Simulation summary

1. TaNiGe in Pnma: r²SCAN enthalpy of formation -0.5 eV atom⁻¹
2. AgYPo₂ in Imma: r²SCAN calculated density 8.153 g/cc, avg. NN distance rNN 3.133 angstrom, cell parameter a 8.944 angstrom, cell length b 12.65 angstrom, c-axis length 8.850 angstrom
3. B2 NpTe: PBEsol+SOC total magnetic moment per atom 2.2 Bohr magnetons per atom
4. TaRh in Cmmm: GGA-PBEsol (remark: without LO-TO splitting) highest phonon wavenumber at q = 0 (without LO–TO splitting) 216 cm-1
5. B20 MnSi, under 15 GPa: WC density of states within about 0.2 eV of the Fermi energy 0.741 states/eV per atom, spin polarization around the Fermi energy -18.64 %, max. atomic spin moment ms 0.776 Bohr magnetons; vs measured: MnSi (cubic B20, P213) at ambient pressure: ordered moment = 0.4 μB (for Mn, helimagnetic ordered state)
6. LaPt3 in Pm-3m: r²SCAN cell parameter a 4.215 angstrom, calculated density 16.06 g/cc, avg. NN distance rNN 2.980 angstrom; vs measured: a = 4.074 Å (diffraction)
7. Ti₅Ge in Cmmm: GGA-PBEsol atomic volume 16 Å³/atom
8. Mg2Mo4NiRh5 in I4/mmm, -1% biaxial strain in the (001) plane: r²SCAN theoretical band gap Eg 0.0 eV
9. YLuAu6 in Pmm2, -0.75% uniaxial strain along [001]: r²SCAN+SOC atomic volume 19 Å³/atom
10. NbPt2 in Fd-3m: PET-OMat-S (machine-learned potential) atomic volume 17 Å³/atom; vs measured: NbPt2 (Immm): volume = 15.60 Å³/atom (diffraction)
11. KRuO₃ in P2₁/c: optB86b-vdW (remark: doubtful) max. atomic spin moment ms 0.147 Bohr magnetons
12. Ti2Pd3 in Cmcm: r²SCAN cell parameter a 14.28 angstrom, cell length b 4.693 angstrom, c-axis length 4.598 angstrom, calculated density 8.946 g/cc, avg. NN distance rNN 2.625 angstrom; vs measured: a = 14.33, b = 4.64, c = 4.61 Å (diffraction, on the paper's own axes)
13. AgZrNO in P4/mmm, under 5 GPa: r²SCAN-L density of states within about 0.2 eV of the Fermi energy 0.236 states/eV per atom, mean magnitude of the group velocity on the Fermi surface 5.965 10⁵ m/s
14. CO₂ in Pbcn, under 3 GPa: rVV10 conduction-band effective mass 0.75 m0
15. Ni₁₂In₃Sn in P4/mmm: GGA-PBEsol (remark: without LO-TO splitting) highest phonon wavenumber at q = 0 (without LO–TO splitting) 258 cm-1
16. Ti6MoCu in I4/mmm: HSE density of states within about 0.4 eV of the Fermi energy 0.898 states/eV per atom